{"compound": "Sn1 Zn1", "space_group": "Pm3̄m, #221", "method": "r2SCAN+SOC", "density of states within about 0.2 eV of the Fermi level [states/eV per atom]": 0.436, "mean Fermi velocity [10⁵ m/s]": 13.92}
{"compound": "Ag1 Pd2 Sn2", "space_group": "P3m1, #156", "method": "DFT-LDA", "density of states within about 0.2 eV of the Fermi level [states/eV per atom]": 0.340}
{"compound": "WCo2", "space_group": "Immm", "method": "GGA-PBEsol", "density of states within about 0.2 eV of the Fermi level [states/eV per atom]": 1.287, "mean Fermi velocity [10⁵ m/s]": 2.548, "spin polarisation near the Fermi level [%]": -28.58, "largest spin moment on one atom [μB]": 0.458}
{"compound": "Ti3STe5", "space_group": "P3m1", "system": "on the lattice of Zr3STe5", "method": "rVV10", "density of states within about 0.2 eV of the Fermi level [states/eV per atom]": 0.683}
{"compound": "Hf2 Sn3 W1", "space_group": "R3̄m, #166", "method": "HSE", "density of states within about 0.2 eV of the Fermi level [states/eV per atom]": 0.755, "shear modulus (Hill average) [GPa]": 23.21, "Young's modulus (Hill average) [GPa]": 65.83, "elastic constant C11 [GPa]": 157.1, "elastic constant C12 [GPa]": 122.0, "elastic constant C13 [GPa]": 98.20}
{"compound": "Ge1 Ti2", "space_group": "P4/nmm, #129", "method": "r²SCAN", "density of states within about 0.2 eV of the Fermi level [states/eV per atom]": 0.846, "Drude plasma energy (mean over directions) [eV]": 3.757, "Drude plasma energy (in the basal plane) [eV]": 4.324, "Drude plasma energy (along c) [eV]": 2.228, "resistivity times mean free path, ρλ (mean over directions) [10⁻¹⁶ Ω m²]": 11.89, "resistivity times mean free path, ρλ (in the basal plane) [10⁻¹⁶ Ω m²]": 9.000}
{"compound": "GaTe", "space_group": "Fmm2", "method": "rev-vdW-DF2", "density of states within about 0.2 eV of the Fermi level [states/eV per atom]": 0.016}
{"compound": "ScIrGa2", "space_group": "Cmcm", "system": "at 6 GPa", "method": "optB88-vdW", "density of states within about 0.2 eV of the Fermi level [states/eV per atom]": 0.599}
{"compound": "W", "system": "-0.5% [111] uniaxial strain", "measured": "W (Im-3m): product of resistivity and mean free path 10.1 10⁻¹⁶ Ω m² (film, by Fuchs' model, Fuchs-Sondheimer fit of resistivity against thickness); unstrained W (Im-3m): plasma energy 7 eV (infrared surface-wave interferometry), plasma energy 6.41 eV (Drude fit by eye to infrared optical constants)", "method": "r2SCAN+rVV10", "density of states within about 0.2 eV of the Fermi level [states/eV per atom]": 0.398, "mean Fermi velocity [10⁵ m/s]": 8.739, "Drude plasma energy (mean over directions) [eV]": 7.710, "Drude plasma energy (in the basal plane) [eV]": 7.696, "Drude plasma energy (along c) [eV]": 7.738, "resistivity times mean free path, ρλ (mean over directions) [10⁻¹⁶ Ω m²]": 8.622}
{"compound": "Cu1 In1 Mg1 Sn1", "space_group": "P3m1, #156", "method": "optB86b-vdW", "density of states within about 0.2 eV of the Fermi level [states/eV per atom]": 0.295}
{"compound": "Ba1 Ir2 Si2", "space_group": "I4/mmm, #139", "method": "GGA-PBEsol", "density of states within about 0.2 eV of the Fermi level [states/eV per atom]": 0.257, "Drude plasma energy (mean over directions) [eV]": 3.491, "Drude plasma energy (in the basal plane) [eV]": 2.906, "Drude plasma energy (along c) [eV]": 4.435, "resistivity times mean free path, ρλ (mean over directions) [10⁻¹⁶ Ω m²]": 26.47, "resistivity times mean free path, ρλ (in the basal plane) [10⁻¹⁶ Ω m²]": 33.55}
{"compound": "Z-phase TaCrN", "space_group": "P4/nmm", "method": "GGA-PBEsol", "density of states within about 0.2 eV of the Fermi level [states/eV per atom]": 0.354, "shear modulus (Hill average) [GPa]": 187.3, "Young's modulus (Hill average) [GPa]": 471.2, "elastic constant C11 [GPa]": 610.2, "elastic constant C12 [GPa]": 281.4, "elastic constant C13 [GPa]": 151.4}
{"compound": "Al1 Pt1 Sc1", "space_group": "P6̄2m, #189", "system": "lattice fixed to that of ScPtGa", "method": "BEEF-vdW", "density of states within about 0.2 eV of the Fermi level [states/eV per atom]": 0.687}
{"compound": "Ni3PdC", "space_group": "Pm-3m", "method": "DFT-LDA", "density of states within about 0.2 eV of the Fermi level [states/eV per atom]": 1.201}
{"compound": "C1 N1 Zr2", "space_group": "Pnnm, #58", "method": "GGA-PBEsol", "density of states within about 0.2 eV of the Fermi level [states/eV per atom]": 0.377}
{"compound": "Ag1 Ta1 Ti1 W1", "space_group": "P4mm, #99", "method": "vdW-DF2", "density of states within about 0.2 eV of the Fermi level [states/eV per atom]": 1.113, "mean Fermi velocity [10⁵ m/s]": 3.011, "Drude plasma energy (mean over directions) [eV]": 4.290, "Drude plasma energy (in the basal plane) [eV]": 4.003, "Drude plasma energy (along c) [eV]": 4.811, "resistivity times mean free path, ρλ (mean over directions) [10⁻¹⁶ Ω m²]": 9.476}
{"compound": "ScNiC2", "space_group": "Amm2", "method": "HSE", "density of states within about 0.2 eV of the Fermi level [states/eV per atom]": 0.171, "mean Fermi velocity [10⁵ m/s]": 5.324, "shear modulus (Hill average) [GPa]": 109.5, "Young's modulus (Hill average) [GPa]": 274.4, "Poisson's ratio (Hill average)": 0.253, "longitudinal speed of sound in a polycrystal [km/s]": 8.097}
{"compound": "Ga3 Zn1", "space_group": "I4/mmm, #139", "method": "DFT-LDA", "density of states within about 0.2 eV of the Fermi level [states/eV per atom]": 0.355, "mean Fermi velocity [10⁵ m/s]": 15.01}
{"compound": "Ge1 In1 Ti6", "space_group": "P6̄m2, #187", "method": "HISS", "density of states within about 0.2 eV of the Fermi level [states/eV per atom]": 0.434}
{"compound": "Ge1 V5", "space_group": "Cmmm, #65", "method": "GGA-PBEsol", "density of states within about 0.2 eV of the Fermi level [states/eV per atom]": 0.904, "shear modulus (Hill average) [GPa]": 69.08, "Young's modulus (Hill average) [GPa]": 185.6, "Drude plasma energy (mean over directions) [eV]": 3.311, "resistivity times mean free path, ρλ (mean over directions) [10⁻¹⁶ Ω m²]": 12.90, "Poisson's ratio (Hill average)": 0.344}
{"compound": "Co1 Mn1 Ni2", "space_group": "R3̄m, #166", "method": "r2SCAN+rVV10", "density of states within about 0.2 eV of the Fermi level [states/eV per atom]": 0.941, "mean Fermi velocity [10⁵ m/s]": 3.128, "spin polarisation near the Fermi level [%]": -68.22, "largest spin moment on one atom [μB]": 3.542}
{"compound": "Li3 Zn1", "space_group": "Fm3̄m, #225", "method": "GGA-PBEsol", "density of states within about 0.2 eV of the Fermi level [states/eV per atom]": 0.455, "mean Fermi velocity [10⁵ m/s]": 7.432, "Drude plasma energy (mean over directions) [eV]": 6.780, "resistivity times mean free path, ρλ (mean over directions) [10⁻¹⁶ Ω m²]": 8.798}
{"compound": "As2 Ba1 Hf1", "space_group": "P6₃/mmc, #194", "method": "WC", "density of states within about 0.2 eV of the Fermi level [states/eV per atom]": 0.198}
{"compound": "Nb2V3Al", "space_group": "R-3m", "method": "AM05+SOC", "density of states within about 0.2 eV of the Fermi level [states/eV per atom]": 1.060}